First-principles data

formula; space group; system; measured; functional; mean atomic volume [Å³/atom]
HfZrS3Se; Pm; -; -; HSE06+D3; 23.7
rhombohedral CaSc2B2O7; R32, #155; at 2 GPa; -; PBEsol; 14.9
CsN3; R-3m; -; -; r2SCAN; 27.8
H4SnNI3; R3; -; -; HSE06; 28.5
orthorhombic Hf2RuTiO8; Cmmm, #65; -; -; HSE06; 11.4
orthorhombic LaNi2Ga5; Immm, #71; -; -; PBEsol; 16.5
monoclinic Y2CuAgSn; Pm, #6; -; -; r2SCAN+D3(BJ)-ATM; 22.2
orthorhombic magnesium sesquicarbide; Pnnm, #58; -; -; r2SCAN; 12.5
cubic CuAt; F-43m, #216; -; -; HSE06; 31.4
trigonal LuZr3In2; P-3m1, #164; -; -; HSEsol; 22.6
orthorhombic ordered AlP0.75Sb0.25; Amm2, #38; -; -; PBEsol; 22.5
cubic K2SiCl6; Fm-3m, #225; -; -; HSE06; 26.0
Pt2Si; I4/mmm; +2.4% biaxial strain in the (100) plane; unstrained Pt2Si (I4/mmm): volume = 15.49 Å³/atom (diffraction); HSE06; 15.6
tetragonal Li2MgGeTe4; I-4, #82; -; -; HSE06; 31.3
triclinic HfZrTi8Mn2; P-1, #2; -; -; r2SCAN; 16.7
rhombohedral In2Ga2AlN5; R3m, #160; -; -; CAM-B3LYP+SOC; 12.7
rhombohedral LuCdPO; R-3m, #166; -; -; PBEsol; 17.2
tetragonal Zr4Hf3TiGe4; I-42m, #121; -; -; PET-MAD-S 1.6 (machine-learned potential); 19.7
tetragonal InGaAsP; P-4m2, #115; -1.5% uniaxial strain along [001]; -; r2SCAN-L; 24.2
MgAg2Al2; C2/m; -; -; r2SCAN; 17.4
SnGe; F-43m; -; -; PET-MAD-S 1.6 (machine-learned potential); 29.1
rhombohedral KSr4; R-3m, #166; -; -; PET-OMAD-S (machine-learned potential); 54.4
cristobalite-type germanium dioxide; P41212, #92; -; GeO2 (P42/mnm): volume = 9.26 Å³/atom (diffraction); r2SCAN; 14.7
monoclinic Al3GaSnSb2Te; Cm, #8; -; -; r2SCAN; 29.8